monoclinic C13H10N4O5 (C2) / HISS / calculated minimum direct energy gap 3.327 eV
monoclinic C14H18Ag2Cl4N2 (C2/m), -3% equibiaxial strain in (001) / r2SCAN+D3(BJ) / calculated minimum direct energy gap 0.634 eV
Y6ScInN8 (P2/m), -1.5% biaxial strain in the (100) plane, other dimensions held / r2SCAN / calculated minimum direct energy gap 0.855 eV
Li6WO6 (R-3), on the lattice of Li6UO6 / PBEsol / calculated minimum direct energy gap 3.487 eV
monoclinic C5H10N2S2 (C2/c) / HSE06+D3 / calculated minimum direct energy gap 4.748 eV
Cs2SiH6 (Fm-3m), -1% uniaxial strain along [001] / HSE06 / calculated minimum direct energy gap 3.784 eV / E(ε) − E(0) 0.152 meV per atom / uniaxial stress σ (positive in tension) -0.222 GPa
Ba2SrI6 (P-62m) / PBEsol / calculated minimum direct energy gap 2.660 eV
rhombohedral ordered CdSe0.8Te0.2 (R3m) / HSE06 / calculated minimum direct energy gap 0.874 eV [measured: CdSe0.8Te0.2 (alloy, P63mc): band gap = 1.56 eV (film, optical absorption)]
orthorhombic BeCdZnSe3 (Imm2), uniaxial strain ∥ [010]: -1.2% / HSE06 / calculated minimum direct energy gap 2.385 eV / E(ε) − E(0) 0.917 meV per atom / uniaxial stress σ (positive in tension) -0.965 GPa
monoclinic Pb7SnS6Se2 (P2/m), -1.5% equibiaxial strain in (100) / HSE06 / calculated minimum direct energy gap 0.365 eV / E(ε) − E(0) 4.370 meV per atom / average of the two in-plane principal stresses (tension taken as positive) -1.698 GPa
monoclinic Ga4Al2AsSb5 (C2), +1% equibiaxial strain in (001) / rSCAN / calculated minimum direct energy gap 0.673 eV
HfZr2S3Se3 (Cm), +1.6% biaxial strain in the (001) plane / HSE06+D3(BJ) / calculated minimum direct energy gap 1.659 eV